Computed values

With DFT (PBEsol), we obtain for V2MoAl (space group Immm, no. 71) an a of 4.278 Å, a b-axis lattice constant of 4.280 Å, a lattice constant c of 6.075 Å, a ρ_calc of 6.713 g/cm3, a ⟨d_NN⟩ of 2.622 Å and a mean Al–neighbor distance (8 nearest neighbors) of 2.624 Å.
Calculations on HfZrO4 (space group I41/a) with DFT-LDA yield an energy of mixing ΔE_mix (reference states: HfO2 and ZrO2, both in space group P42/nmc) of 1.101 meV/atom.
Calculations on LiAg3TiSeS3 (space group R3m, no. 160) with PBEsol+U yield an aggregate shear-wave velocity V_S of 1.698 km/s and a Debye temperature from elastic constants of 199.8 K.
With HSE06 hybrid DFT, we obtain for Sr6Bi3IBr2 (space group C2/m, no. 12) (under biaxial strain of +3% in the (001) plane) (remark: without LO-TO splitting) a highest phonon wavenumber at q = 0 (without LO–TO splitting) of 127 cm^-1.
Calculations on TiAu2 (space group I4/mmm, no. 139) (under biaxial strain of +1.2% in the (100) plane) with r2SCAN+D3(BJ) yield a total magnetic moment per atom of 0.2 μ_B/atom.
Calculations on Cs3H2F (space group Fmmm, no. 69) with DFT (PBEsol) yield a V/N of 29 A^3/atom.
With r2SCAN meta-GGA, we obtain for SnGeSiO6 (space group P312, no. 149) (under biaxial strain of -4.5% in the (0001) plane) a strain energy of 70.48 meV/atom and a half-trace of the in-plane stress tensor (compression negative) of -27.62 GPa.
Calculations on Ti3W3Al2C4 (space group P-3m1, no. 164) with r2SCAN+SOC yield a mean density of states in a window of roughly ±0.4 eV centred on E_F of 0.413 states/eV per atom.
With r2SCAN meta-GGA, we obtain for Mg3Hg2ZnSe6 (space group P3m1, no. 156) a ρ_calc of 5.241 g/cm3, a ⟨d_NN⟩ of 2.571 Å, an a of 4.227 Å, a lattice constant c of 20.75 Å and an average distance from the Se site to its 4 nearest neighbors of 2.592 Å.
Calculations on GeAs (space group I4mm) with DFT-LDA (remark: without LO-TO splitting) yield a highest phonon wavenumber at q = 0 (without LO–TO splitting) of 228 cm^-1. Measurements on GeAs (C2/m) find a highest zone-centre phonon of 308 cm⁻¹ (single crystal, polarized Raman).
Calculations on RuPt2Al4 (space group R-3m, no. 166) ([0001] axis strained uniaxially by +2%) with DFT (PBEsol) (remark: without LO-TO splitting) yield a highest phonon wavenumber at q = 0 (without LO–TO splitting) of 345 cm^-1.
Calculations on AlVO4 (space group F-43m) (at 6 GPa) with HSE06 hybrid DFT yield a calculated energy band gap of 5.2 eV.
Calculations on YTiB4 (space group P6/mmm, no. 191) (lattice parameters set to YZrB4 values) with r2SCAN meta-GGA yield a ⟨d_NN⟩ of 2.118 Å and an average distance from the Ti site to its 12 nearest neighbors of 2.471 Å.
Calculations on MgSnSiO5 (space group Cc) with TASK yield an average electron effective mass of 0.49 m0.
With DFT (PBEsol), we obtain for ZrNiSi (space group I4/mmm, no. 139) a resistivity ρ at 300 K of 22 μΩ·cm.
With DFT (PBEsol), we obtain for Ru3Pt2Ni (space group P4/mmm) (+0.75% biaxial strain in the (100) plane) a mean density of states in a window of roughly ±0.2 eV centred on E_F of 1.335 states/eV per atom, a strain energy of 2.517 meV/atom and a half-trace of the in-plane stress tensor (compression negative) of 3.919 GPa.
With SevenNet-l3i5 (machine-learned potential), we obtain for V2NiSi (space group P4/mmm, no. 123) (remark: doubtful: the cell is unstable against strain in DFT) a bulk modulus K of 202 GPa.
Calculations on TaW2 (space group Cmme) with LAK yield a V/N of 17 A^3/atom.
Calculations on CuCd2GaSe4 (space group I-4, no. 82) with DFT (PBEsol) yield a V/N of 25 A^3/atom.
With HSE06 hybrid DFT, we obtain for In2Te (space group C2/m, no. 12) (under biaxial strain of -3% in the (001) plane) a calculated energy band gap of 0.0 eV.
Calculations on Cs4Au4Se2TeS (space group Imm2) with DFT-LDA (remark: doubtful: it relaxed to a cell whose proportions differ from the given one's by over 8%) yield a calculated E_g^dir of 1.885 eV.
Calculations on V3RuN (space group Pm-3m, no. 221) with r2SCAN meta-GGA yield a mean density of states in a window of roughly ±0.2 eV centred on E_F of 0.819 states/eV per atom, a directionally averaged bare plasma frequency of 4.492 eV and a directionally averaged resistivity–mean free path product of 8.905 10⁻¹⁶ Ω m².
Calculations on LaLu3Se4F4 (space group Imm2, no. 44) (lattice parameters set to LaLu3S4F4 values) with DFT (PBEsol) yield a calculated E_g^dir of 1.421 eV.
Calculations on RbGaIn2Cl6 (space group R3, no. 146) with HSE06 hybrid DFT yield a V/N of 32 A^3/atom.